HSE predicts that ScNb₃O₆ [R3̄c, rhombohedral] has a theoretical E_g of 1.94 eV.

r2SCANh predicts that AgBiO₂ [C2/c, monoclinic] has a theoretical E_g of 2.02 eV.

HSEsol predicts that NaCuSn₂Te₂Se [P6₃mc, hexagonal] has a theoretical E_g of 1.39 eV.

r2SCAN+U predicts that SrPbCu₄O₄ [P2₁/c, monoclinic] has a theoretical E_g of 1.73 eV.

HSE predicts that InGaS₂ [Pmn2₁, orthorhombic] has a theoretical E_g of 2.45 eV.

HSE predicts that Y7O6F9 [Aem2] has a theoretical E_g of 5.73 eV.

Experiment gives Hg2GeSe4 (low-temperature tetragonal, I-4) a band gap of 1.17 eV. r2SCAN+rVV10 gives Hg₂GeSe₄ [I4̄2m, tetragonal] a theoretical E_g of 0.86 eV.

HSE gives Mg₃CdPo₄ [P4̄3m, cubic] a theoretical E_g of 1.42 eV.

r2SCAN+rVV10 gives Mg₃H₄O [P3̄m1, trigonal] a theoretical E_g of 4.88 eV.

HSE predicts that Ge₄Re₃Te₃ [Im3̄m, cubic] has a theoretical E_g of 1.07 eV.

HSE predicts that Cs2Tl2NiSn2Te9 [Fmmm] has a theoretical E_g of 0.64 eV.

Experiment gives SrO (Fm-3m) a band gap of 5.7 eV. r2SCAN+rVV10 predicts that strontium oxide [P6₃/mmc, hexagonal] has a theoretical E_g of 3.84 eV.

r2SCAN+rVV10 gives Zn₂SnGeP₄ [I4̄, tetragonal] a theoretical E_g of 1.39 eV.

DD-r2SCANH with spin-orbit coupling predicts that YFe3RhAs12 [P2/c] has a theoretical E_g of 0.32 eV.

r²SCAN predicts that NaCu₅V₂S₈ [P4̄2m, tetragonal] has a theoretical E_g of 1.15 eV.

In the lab, Sb (amorphous) shows a band gap of 0.1 eV. r2SCAN+rVV10 predicts that gray antimony (Sb) has a theoretical E_g of 0.00 eV.

Measurements on HfTiO4 (orthorhombic, Pbcn) find an optical gap of 3.42 eV (nanostructure, nanocrystalline sputtered film, allowed indirect transition, optical transmission). r2SCANh predicts that hafnium titanate [P1̄, triclinic] has a theoretical E_g of 4.60 eV.

HSE predicts that ScSi₃C₃ [C2/m, monoclinic] has a theoretical E_g of 0.00 eV.

HSE predicts that FeAl₃N₄ [P4̄3m, cubic] has a theoretical E_g of 2.91 eV.

HSE06+D3 predicts that In₂Al₃BiSb₄ [R3m, rhombohedral] has a theoretical E_g of 1.04 eV.

HSE predicts that BeAlRhSe₄ [Imma, orthorhombic] has a theoretical E_g of 1.27 eV.

r²SCAN predicts that LiAl₃SnSb₂ [Imm2, orthorhombic] has a theoretical E_g of 0.98 eV.

HSE predicts that NaLuMg₂Cd₄Te₈ [P3̄m1, trigonal] has a theoretical E_g of 2.00 eV.

HSE predicts that Ge₆W₈Mo₃As₆Te₅Se₂S₁₅ [P3, trigonal] has a theoretical E_g of 0.82 eV.